crystal, space group, system, theory, remark, result, experimental value
cubic perovskite lanthanum aluminum oxide, -, -4.5% uniaxial strain along [111], GGA-PBEsol, -, volume 10.5 Å³/atom, unstrained LaAlO3 (Pm-3m): volume = 11.08 Å³/atom (diffraction)
GeSiAs₂Cl₂, "C2, no. 5", +1.5% biaxial strain in the (001) plane, PBE+D3(BJ), -, longest distance from Cl to its first shell of neighbours 2.093 Å; strain normal to the (001) plane -1.572 %, -
Ga₆Se₅S, "Cm, no. 8", -, PBE+D3(BJ), -, volume 24.2 Å³/atom, -
WTiN, "Cm, no. 8", -1.5% biaxial strain in the (001) plane, PET-OMAD-S (machine-learned potential), -, volume 11.7 Å³/atom, -
ordered Hf₀.₆Zr₀.₄S₂, "C2/m, no. 12", -, PET-OMat-S+D3(BJ) (machine-learned potential), -, volume 21.6 Å³/atom, -
Ga₂InPAs₂, "P3m1, no. 156", +3% uniaxial strain along [11-20], r²SCAN, -, theoretical smallest direct gap 0.281 eV, -
WRuTiN₃, "Pm, no. 6", -, r²SCAN, -, mean distance from the Ru site to its 6 nearest neighbours 2.311 Å, -
SiGe₅, "P2₁, no. 4", -, LDA, -, hole mass (harmonic mean over directions) 0.336 m_e, -
AlInSc₂N₄, "R3̄m, no. 166", +2.4% biaxial strain in the (0001) plane, GGA-PBEsol, -, "hole mass (harmonic mean over directions) 0.652 m_e; energy relative to the unstrained cell 17.76 meV/atom; mean in-plane stress, positive in tension 10.73 GPa", -
zinc orthotellurate (Zn₃TeO₆), "R3, no. 146", -2.4% biaxial strain in the (0001) plane, GGA-PBEsol, -, volume 10.5 Å³/atom, "unstrained Zn3TeO6 (C2/c): volume = 11.32 Å³/atom (293 K, diffraction)"
ordered Cd₀.₅Zn₀.₅O, "P4̄m2, no. 115", +2.4% biaxial strain in the (001) plane, PET-MAD-S 1.6 (machine-learned potential), -, lowest optical phonon at the zone centre (negative if imaginary) 109.7 cm⁻¹, -
Ni₂Pt₂GeSi₃, "Pm, no. 6", "+3.6% uniaxial strain along [001], other dimensions held", GGA-PBE, -, "density of states within about 0.2 eV of the Fermi level 0.307 states/eV per atom; energy relative to the unstrained cell 12.70 meV/atom; uniaxial stress, positive in tension 7.675 GPa", -
wurtzite AlN, P63mc, -, GGA-PBEsol, -, lowest optical phonon at the zone centre (negative if imaginary) 235.8 cm⁻¹; mean electronic relative permittivity 4.532; long-wavelength refractive index (mean over directions) 2.129; birefringence (extraordinary less ordinary index) 0.054, "electronic permittivity = 4.6, refractive index = 2.2 (wurtzite, 300 K)"
rock salt scandium phosphide, -, -, GGA-PBEsol, without LO-TO splitting, top optical phonon 322 cm-1, -
Pb₂MgS₂Se, "Imm2, no. 44", +1% biaxial strain in the (100) plane, GLLB-SC, -, mean electron mass 0.28 m_e, -
Ga₂InP₂As, "P3m1, no. 156", -, GFN1-xTB (tight binding), -, shear modulus (Hill average) 29.61 GPa; Young's modulus (Hill average) 77.29 GPa; elastic constant C11 105.5 GPa; elastic constant C12 45.78 GPa; elastic constant C13 40.26 GPa; elastic constant C33 133.3 GPa, -
YAH (yttrium orthoaluminate), -, -0.8% uniaxial strain along [1-100], MACE-MPA-0+D3(BJ) (machine-learned potential), -, "energy relative to the unstrained cell 0.357 meV/atom; uniaxial stress, positive in tension -1.208 GPa", -
Fe6Co6PtNi, P4mm, +1% biaxial strain in the (100) plane, GGA-PBE, -, "density of states within about 0.4 eV of the Fermi level 0.857 states/eV per atom; spin polarisation near the Fermi level -60.00 %; largest spin moment on one atom 2.808 μB; energy relative to the unstrained cell 1.462 meV/atom; mean in-plane stress, positive in tension 1.970 GPa", -
ScYBN₃, "I4mm, no. 107", -, optB86b-vdW, -, theoretical band gap 0.00 eV, -
Ti₂ScRbO₆, "I4̄2m, no. 121", -, GGA-PBEsol, -, energy of formation -2.91 eV/atom, -
Zn₄S₂SeTe, "P3m1, no. 156", -, Stillinger-Weber (force field), -, lowest optical phonon at the zone centre (negative if imaginary) 53.24 cm⁻¹, -
Sn₂TiS₃Se₃, "P3m1, no. 156", -1.5% biaxial strain in the (0001) plane, HSE, -, theoretical smallest direct gap 0.981 eV, -
TiSiC₂, "P3m1, no. 156", -, PET-OMAD-S (machine-learned potential), without LO-TO splitting, top optical phonon 824 cm-1, -
AlGaO₃, "Cm, no. 8", -3% biaxial strain in the (010) plane, GGA-PBE, -, mean electron mass 0.32 m_e, -
CoTiF6, Fm-3m, "-4.5% biaxial strain in the (001) plane, other dimensions held", HSE, not the ground state, theoretical band gap 2.87 eV, -
ordered Sn₀.₅Ge₀.₅Se, "R3̄m, no. 166", -, HSE, doubtful: the gap is so narrow that the bands may be crossed or inverted, theoretical smallest direct gap 0.086 eV, -
ordered GaP₀.₂As₀.₈, "I4̄, no. 82", -0.75% biaxial strain in the (001) plane, PBE0, -, theoretical band gap 1.98 eV, "unstrained GaP0.2As0.8 (alloy, F-43m): band gap = 1.62 eV (300 K)"
LiNaClBr, "R3m, no. 160", -, PET-MAD-S 1.6 (machine-learned potential), -, energy of formation -1.97 eV/atom, -
ordered Hf₀.₅Ti₀.₅S₂, "Pc, no. 7", -, AM05+U, doubtful, mean electron mass 2.54 m_e, -
Al₉Ni, "P6̄m2, no. 187", -, GGA-PBEsol, -, volume 15.5 Å³/atom, -
TiZnCu₂S₄, "I4̄, no. 82", -, GGA-PBE, -, theoretical smallest direct gap 1.083 eV, -
Ga₂Cd₂O₅, "P3̄m1, no. 164", at 6 GPa, rev-vdW-DF2, -, lowest optical phonon at the zone centre (negative if imaginary) 52.16 cm⁻¹, -